At the GGA-PBEsol level, In6GaAlN8 (P3m1) (+2.4% biaxial strain in the (0001) plane) shows a mean atomic volume of 15 Å³ per atom.
At the GGA-PBEsol level, Cs4Ag2AsBi (Amm2) shows a mean atomic volume of 39 Å³ per atom.
According to HSE, Fe$_{3}$GaN (Cmcm) (+1% biaxial strain parallel to (001)) (remark: doubtful) has a mean atomic volume of 12 Å³ per atom.
At the HSE level, iron monoboride (FeB) (P-6m2) shows a mean atomic volume of 8 Å³ per atom. As measured, FeB (Pnma) has a volume of 8.23 Å³/atom (300 K, diffraction).